PBEsol predicts that PdIr5Ge2Si (Amm2) has a cell volume per atom of 14.4 Å^3/atom.

GFN1-xTB (tight binding) predicts that Ni4CoSi10 (I4/mmm) ((001)-plane biaxial strain: +2%) has a cell volume per atom of 14.7 Å^3/atom.

GFN1-xTB (tight binding) gives ordered Zr0.25Ti0.75O2 (C2/m) a cell volume per atom of 9.8 Å^3/atom.

LDA predicts that ordered GaP0.25As0.25Sb0.5 (P1) (ordered Cm structure with 46% unlike-atom pairs) has a cell volume per atom of 24.3 Å^3/atom.

PBEsol gives CaHgOS (P63mc) (+0.8% biaxial strain in the (0001) plane) a cell volume per atom of 19.6 Å^3/atom.

PET-MAD-S 1.6 (machine-learned potential) predicts that InBNSb (Cm) has a cell volume per atom of 19.8 Å^3/atom.

LDA gives TiS2 (P63/mmc) ([0001] axis strained uniaxially by -1%) a cell volume per atom of 17.5 Å^3/atom. Experiment gives unstrained TiS2 (C2/m) a volume of 39.12 Å³/atom (diffraction).

PBEsol gives GaTa4Te4Se4 (F-43m) a cell volume per atom of 24.5 Å^3/atom. As measured, GaTa4Te4Se4 (F-43m) has a volume of 24.51 Å³/atom (295 K, diffraction).

PBE+D3(BJ) predicts that corundum-type In2O3 ((11-20)-plane biaxial strain: +2%) has a cell volume per atom of 13.5 Å^3/atom. When unstrained In2O3 (R-3c) is measured, the volume is 12.61 Å³/atom (diffraction).

PET-MAD-S 1.6 (machine-learned potential) predicts that PbSb2O6-type SrSb2O6 (P-31m) has a cell volume per atom of 14.6 Å^3/atom. As measured, it has a volume of 14.35 Å³/atom (294 K, diffraction).

PBEsol predicts that ordered In0.5Ga0.5P0.5Sb0.5 (P3m1) has a cell volume per atom of 26.9 Å^3/atom.

PET-OMat-S (machine-learned potential) gives AlHf2N3 (Immm) (external pressure of 12 GPa) a cell volume per atom of 10.3 Å^3/atom.